Computed values

According to r2SCAN, an InAu3Sn(100) slab (space group No. 59) (d_slab = 11.1 Å) has a surface formation energy of 0.64 J m-2.
According to PBEsol, TmFe2Si2 (space group No. 139) has a volume of 14.4 Å³/atom.
At the r2SCAN level, Sb_Te (site 2 of 7) in Sn3Ge5SeTe7 (space group No. 1) (1 of 14 replaced) (remark: doubtful: it includes the strain energy of another functional's geometry) shows a substitution energy E_sub of 0.51 eV.
At the TPSS level, a BaMgY2O5(100) slab (space group No. 71) (d_slab = 7.5 Å) (remark: doubtful: it includes the strain energy of another functional's geometry) shows a surface formation energy of 1.14 J m-2.
According to LDA, the (010) surface of Pb2FeBiO6 (space group C2/m) (11.3 Å film) (remark: not the ground state; doubtful: it includes the strain energy of another functional's geometry) has a surface formation energy of 0.86 J m-2.
At the HSEsol level, a BaGa4(100) slab (space group No. 139) (d_slab = 13.6 Å) (remark: doubtful: it includes the strain energy of another functional's geometry) shows a surface formation energy of 0.85 J m-2.
At the r2SCAN+rVV10 level, Va_Zn^0 (site 2 of 3) in Mg2CdZn3Te6 (space group No. 1) (periodic cell with 24 atoms) (remark: doubtful: the moment doesn't fit the electron count, so bands are partly filled on this k-mesh) shows a M_tot per cell of 1.631 Bohr magnetons and a largest single-site spin moment (m_max) of 0.258 Bohr magnetons.
At the rVV10 level, an ultrathin sheet of NiS6F2 (space group No. 12) (2-layer-thick film) (remark: not the ground state) shows a largest single-site spin moment (m_max) of 1.533 Bohr magnetons.
According to HSE06, Co4Pt (space group No. 87) (remark: doubtful: it includes the strain energy of another functional's geometry) has an enthalpy of formation of -0.20 eV atom⁻¹.
According to HSE06, Eu4NiPtCu2Al8 (space group Cm) has a magnetic moment of 1.84 μB per atom.
At the PBEsol level, BaNi2V2O8 (space group No. 148) shows a largest single-site spin moment (m_max) of 1.363 Bohr magnetons. When it is measured, the ordered moment is 1.55 μB (for Ni, at 8 K, by neutron diffraction, on a powder).
At the r2SCAN+rVV10 level, a Co2WSi2(100) slab (space group No. 139) (d_slab = 5.3 Å) shows an electron work function of 4.93 eV.